Computed values

Formula	Symmetry	System	Theory	Remark	Result	expt.
NaAlSe2	I-42d	-1.6% uniaxial strain along [110]	r²SCAN	-	computed E_gap 3.37 eV	-
Fe6Ni2PdPt	P4mm, No. 99	-4.5% biaxial strain parallel to (001)	HSE	-	D(E) averaged from about 0.2 eV below to about 0.2 eV above EF 0.390 states/eV per atom; DOS spin polarization near EF -44.76 %; largest single-site spin moment (m_max) 3.255 Bohr magnetons	-
CuF2H4O2	C2/m, No. 12	-	HSE12s	-	total magnetic moment per atom 0.11 μ_B/atom	-
Ag4As2Cd	R-3m, No. 166	-	HSE	doubtful: it includes the strain energy of another functional's geometry	heat of formation 0.05 eV atom⁻¹	-
MnRh	Pm-3m, No. 221	-	DFT-LDA	-	computed E_gap 0.00 eV	-
C4H5BrClN3	P-1	+1.5% biaxial strain in the (001) plane	DFT-LDA	-	computed minimum direct energy gap 2.337 eV	-
Sc3Pb7	Cmmm	-	r²SCAN	without LO-TO splitting	ω_max(Γ) 167 cm-1	-
GaNaTe2	P-4m2, No. 115	keeping the AgGaTe2 lattice	mBEEF	-	spectral reflectance at 589 nm 22.83 %; refractive index n (λ = 589 nm) 2.759; k (589 nm) 0.414; refractive index n (λ = 193 nm) 2.164; k (193 nm) 1.900	-
Ga2O4V	Imma, No. 74	-	r²SCAN	-	total magnetic moment per atom 0.40 μ_B/atom	-
Fe3Mn3NiPt	P4mm, No. 99	-	GGA-PBEsol	-	heat of formation -0.03 eV atom⁻¹	-
AlO4W	C2/m, No. 12	-	GGA-PBEsol	doubtful	effective mass of electrons 3.38 m₀	-
SnV7	I4/mmm, No. 139	-	MACE-MPA-0 (machine-learned potential)	-	lowest zone-centre optic mode frequency (negative when imaginary) 134.5 cm-1	-
matlockite-type gadolinium oxide chloride	-	-1.5% uniaxial deformation along [001]	r²SCAN	-	largest single-site spin moment (m_max) 6.754 Bohr magnetons; strain energy Es 0.837 meV/atom; σ_uniaxial (tensile > 0) -0.904 GPa	-
LuB2C2	P4/mbm	+1.5% shear strain between [110] and [001]	r²SCAN	-	D(E) averaged from about 0.2 eV below to about 0.2 eV above EF 0.159 states/eV per atom; strain energy Es 0.549 meV/atom; shear component of the stress tensor 1.239 GPa	-
fcc neptunium dihydride	-	+0.8% biaxial strain parallel to (001)	rVV10	not the ground state	total magnetic moment per atom 1.31 μ_B/atom	-
Ag9Au	P4/m, No. 83	-	r²SCAN	-	heat of formation -0.03 eV atom⁻¹	-
lanthanum yttriate (LaYO3)	R3, No. 146	-	HSE	-	heat of formation -3.64 eV atom⁻¹	-
ordered In0.75Al0.25As	Cm, No. 8	P1 chemical order, 46% hetero-pairs	DFT-LDA	doubtful: it includes the strain energy of another functional's geometry	total-energy difference E − E(ordered Cm) -4.072 meV/atom	-
Co2Fe4Pd	I4mm, No. 107	-	HSE	doubtful: it includes the strain energy of another functional's geometry	heat of formation -0.22 eV atom⁻¹	-
CaMoS4	I41/a, No. 88	-	PET-MAD-S 1.6 (machine-learned potential)	-	volume 23.9 Å³ per atom	-
BeCdSnPbP4	I-4	-	HSE	-	heat of formation -0.09 eV atom⁻¹	-
HfMoWN3	Imm2	at 7.5 GPa	r2SCAN+SOC	-	D(E) averaged from about 0.2 eV below to about 0.2 eV above EF 0.469 states/eV per atom	-
Pb3Sb2O8	C2/m	+3% biaxial strain in the (001) plane, other dimensions held	r2SCAN+rVV10	doubtful	hole eff. mass (directional harmonic avg.) 1.516 m₀	-
Co7V	P-6m2, No. 187	-	r²SCAN	doubtful	shear sound speed (polycrystalline) 3.261 km/s; θD^el 490.4 K	-
Nb6Re	R-3, No. 148	-	PBEsol+DMFT	-	largest paramagnetic-state d-shell local moment at long times 0.074 Bohr magnetons; maximum instantaneous local moment of a d shell 1.730 Bohr magnetons; quasi-particle mass in units of the bare band mass 1.090	-
CuCo2Al3	I4/mmm	-	r²SCAN	-	D(E) averaged from about 0.4 eV below to about 0.4 eV above EF 0.471 states/eV per atom	-
CHfSiTi	Pm, No. 6	+3% biaxial strain parallel to (100)	DFT-LDA	-	D(E) averaged from about 0.2 eV below to about 0.2 eV above EF 0.409 states/eV per atom	-
Bi2MgO6	P-421m, No. 113	-	HSE	doubtful: it includes the strain energy of another functional's geometry	total-energy difference E − E(ordered P42/mnm) 114.6 meV/atom	-
CdGa2AsPO7	R3	-	GGA-PBEsol	-	volume 14.6 Å³ per atom	-
Hf3Ni4Zn2	C2/m, No. 12	-	r²SCAN	-	calculated density 11.23 g/cm³; ⟨dNN⟩ 2.503 angstrom; cell length a 7.794 angstrom; unit-cell parameter b 4.406 angstrom; unit cell dimension c 7.894 angstrom; conventional-cell β 100.6 degrees	-
In2Se8Zn5	I-4m2, No. 119	-	GAM	-	effective mass of electrons 0.12 m₀	-
titanium(III) oxide chloride (TiOCl)	Pmmn, No. 59	uniaxial strain ∥ [010]: -2.25%, transverse dimensions constant	r2SCAN+D3(BJ)	-	computed E_gap 0.00 eV	unstrained TiOCl (orthorhombic FeOCl type, Pmmn): band gap 2.0 eV (optical spectroscopy)